Calculated properties

CaPd₂PSi [I4mm, tetragonal], with the lattice vectors of CaPd₂PAs
functional: HISS
mean density of states in a window of roughly ±0.2 eV centred on EF: 0.306 states/eV per atom

ScNbP₂ [R3̄m, rhombohedral], with the lattice vectors of ScZrP₂
functional: DFT (PBEsol)
mean density of states in a window of roughly ±0.2 eV centred on EF: 0.423 states/eV per atom
mean Fermi speed: 4.480 10⁵ m/s

ordered Hf₀.₇₅Ti₀.₂₅N [Pmm2, orthorhombic]
functional: WC
mean density of states in a window of roughly ±0.2 eV centred on EF: 0.296 states/eV per atom

In₃Se₂S₂ [C2/m, monoclinic], under biaxial strain of -4.5% in the (001) plane, other dimensions fixed
functional: r2SCAN meta-GGA
mean density of states in a window of roughly ±0.2 eV centred on EF: 0.170 states/eV per atom
energy relative to the unstrained structure: 43.10 meV per atom
mean in-plane normal stress in the tension-positive convention: -7.245 GPa

AgGeBi [P3m1, trigonal]
functional: r2SCAN meta-GGA
remark: doubtful: the cell's symmetry or starting geometry may have kept it from a lower structure
mean density of states in a window of roughly ±0.2 eV centred on EF: 0.406 states/eV per atom
mean Fermi speed: 8.538 10⁵ m/s

VIrPd [P6₃/mmc, hexagonal], with the lattice vectors of VIrCo
functional: HSE06 hybrid DFT
mean density of states in a window of roughly ±0.2 eV centred on EF: 0.423 states/eV per atom

BaAu2Ga [R-3m], on the lattice of BaCu2Ga
functional: AM05
mean density of states in a window of roughly ±0.2 eV centred on EF: 0.459 states/eV per atom
mean Fermi speed: 7.101 10⁵ m/s

Au₃BiS₄ [I4̄2m, tetragonal]
functional: r2SCAN+SOC
mean density of states in a window of roughly ±0.2 eV centred on EF: 0.609 states/eV per atom

La₄Cu₃Zn [P4/mmm, tetragonal], under 8 GPa
functional: r2SCAN+SOC
mean density of states in a window of roughly ±0.2 eV centred on EF: 0.893 states/eV per atom

RuNiAgAl2 [I4mm], +2.25% biaxial strain in the (001) plane, other dimensions held
functional: HSE06 hybrid DFT
mean density of states in a window of roughly ±0.2 eV centred on EF: 0.255 states/eV per atom

V₂WIn [P4/mmm, tetragonal]
functional: r2SCAN meta-GGA
mean density of states in a window of roughly ±0.2 eV centred on EF: 0.945 states/eV per atom
mean Fermi speed: 2.285 10⁵ m/s
VRH shear modulus G: 82.74 GPa
modulus of elasticity (Hill average): 213.1 GPa
C11: 251.6 GPa
C12: 135.4 GPa

Tl4Pt2S2TeSe [Cm], on the lattice of Cs4Pt2S2TeSe
functional: DFT (PBEsol)
mean density of states in a window of roughly ±0.2 eV centred on EF: 0.119 states/eV per atom

Al₂Ru [Pmmm, orthorhombic]
functional: HSE06 hybrid DFT
mean density of states in a window of roughly ±0.2 eV centred on EF: 0.117 states/eV per atom

BaNi₃ [R3̄m, rhombohedral], uniaxial [0001] strain of +2%, laterally clamped
functional: OFR2
mean density of states in a window of roughly ±0.2 eV centred on EF: 0.903 states/eV per atom
mean Fermi speed: 2.864 10⁵ m/s
energy relative to the unstrained structure: 2.536 meV per atom
uniaxial stress (+ tensile, − compressive): 2.512 GPa

Ru [Fmm2, orthorhombic]
functional: DFT (PBEsol)
mean density of states in a window of roughly ±0.2 eV centred on EF: 0.769 states/eV per atom
mean Fermi speed: 5.922 10⁵ m/s
structural energy difference ΔE relative to the hcp phase: 119.2 meV per atom

VPbO₂ [R3̄m, rhombohedral], uniaxial strain ε = +1% along [112̄0]
functional: PBEsol+SOC
mean density of states in a window of roughly ±0.2 eV centred on EF: 0.877 states/eV per atom
maximum local spin moment: 1.662 Bohr magnetons
max. abs. orbital moment on a single atom: 0.046 Bohr magnetons

Pd2Ag2Al [I4/mmm], +3% shear strain between [100] and [001]
functional: mBEEF
mean density of states in a window of roughly ±0.2 eV centred on EF: 0.251 states/eV per atom
energy relative to the unstrained structure: 2.249 meV per atom
shear stress τ: 1.661 GPa

LuAgZn₂ [Fm3̄m, cubic]
functional: WC
mean density of states in a window of roughly ±0.2 eV centred on EF: 0.356 states/eV per atom
mean Fermi speed: 7.066 10⁵ m/s

BaPdGe3 [I4mm]
functional: MS0
mean density of states in a window of roughly ±0.2 eV centred on EF: 0.376 states/eV per atom

YPdLi₄ [F4̄3m, cubic]
functional: DFT (PBEsol)
mean density of states in a window of roughly ±0.2 eV centred on EF: 0.837 states/eV per atom
C11: 48.95 GPa
C12: 35.21 GPa
C44: -3.51 GPa
ħω_p (directional average): 3.707 eV
⟨ρλ⟩ (orientational average): 12.43 10⁻¹⁶ Ω m²

HfV3N4 [I4/mmm]
functional: BEEF-vdW
mean density of states in a window of roughly ±0.2 eV centred on EF: 0.907 states/eV per atom

Pt3TeS3Se2 [P3m1]
functional: vdW-DF2
mean density of states in a window of roughly ±0.2 eV centred on EF: 0.114 states/eV per atom

Pt2CdZn [Pmmm]
functional: DFT-LDA
mean density of states in a window of roughly ±0.2 eV centred on EF: 0.221 states/eV per atom
mean Fermi speed: 10.34 10⁵ m/s

NbSiBi [P4/nmm]
functional: PBEsol+SOC
mean density of states in a window of roughly ±0.2 eV centred on EF: 0.297 states/eV per atom

LaCuAuGe₂ [I4̄m2, tetragonal]
functional: r2SCAN meta-GGA
mean density of states in a window of roughly ±0.2 eV centred on EF: 0.260 states/eV per atom
ħω_p (directional average): 4.570 eV
basal-plane Drude plasma energy ħω_p: 4.631 eV
c-axis Drude plasma frequency: 4.445 eV
⟨ρλ⟩ (orientational average): 18.52 10⁻¹⁶ Ω m²
(ρλ)_ab: 19.13 10⁻¹⁶ Ω m²

Zr3In [P63/mmc]
functional: DFT (PBEsol)
mean density of states in a window of roughly ±0.2 eV centred on EF: 0.962 states/eV per atom
VRH shear modulus G: 43.06 GPa
modulus of elasticity (Hill average): 113.6 GPa
C11: 163.6 GPa
C12: 86.96 GPa
C13: 61.96 GPa

Ni₃S [Cmcm, orthorhombic]
functional: DFT (PBEsol)
mean density of states in a window of roughly ±0.2 eV centred on EF: 0.932 states/eV per atom

A15 Cr₃Pt [Pm3̄n, cubic], under 4.5 GPa
functional: DFT (PBEsol)
mean density of states in a window of roughly ±0.2 eV centred on EF: 1.443 states/eV per atom

AgNi₂Co₃ [P4/mmm, tetragonal]
functional: PBEsol+SOC
mean density of states in a window of roughly ±0.2 eV centred on EF: 1.303 states/eV per atom
maximum local spin moment: 1.748 Bohr magnetons
max. abs. orbital moment on a single atom: 0.100 Bohr magnetons

AgCu8 [I4/mmm], +2.4% biaxial strain in the (001) plane
functional: r2SCAN meta-GGA
remark: doubtful: the k-mesh, or the interpolation on it, may be too coarse
mean density of states in a window of roughly ±0.2 eV centred on EF: 0.284 states/eV per atom

MgYCu₂ [Fm3̄m, cubic]
functional: HISS
mean density of states in a window of roughly ±0.2 eV centred on EF: 0.715 states/eV per atom
mean Fermi speed: 5.523 10⁵ m/s

C54-TiSi₂, (010) in-plane biaxial strain of +1%
functional: r2SCAN meta-GGA
mean density of states in a window of roughly ±0.2 eV centred on EF: 0.351 states/eV per atom
ħω_p (directional average): 5.257 eV
⟨ρλ⟩ (orientational average): 12.27 10⁻¹⁶ Ω m²
energy relative to the unstrained structure: 4.136 meV per atom
mean in-plane normal stress in the tension-positive convention: 4.500 GPa
expt.: unstrained TiSi2 (Fddd): plasma energy = 4.2 eV (Drude fit to optical constants)